Calculated properties

| compound | symmetry | system | theory | remark | result | experiment |
|---|---|---|---|---|---|---|
| sodium barium silver bromide (NaBa2AgBr6) | R3 | - | rev-vdW-DF2 | doubtful: it relaxed to a cell whose proportions differ from the given one's by over 8% | V/N 34 Å^3/atom | - |
| barium niobium oxide (BaNb2O6) | C2/m | - | DD-PBE0+SOC | - | computed minimum direct band gap 5.965 eV | BaNb2O6 (C2221): band gap 3.77 eV (powder, diffuse reflectance) |
| ordered Mg0.5Cd0.5Te0.5S0.5 | Pm | +1.8% shear strain between [001] and [010] | r²SCAN | without LO-TO splitting | highest Γ-point phonon frequency 334 cm-1 | - |
| ordered Sn0.5Ge0.5S2 | Pc | - | r²SCAN | - | D_calc 3.376 g/cc; mean nearest-neighbour distance 2.252 Å; lattice parameter a 6.147 Å; length of lattice vector b 6.267 Å; c lattice constant 10.19 Å; interaxial angle β in the conventional cell 126.8 deg | - |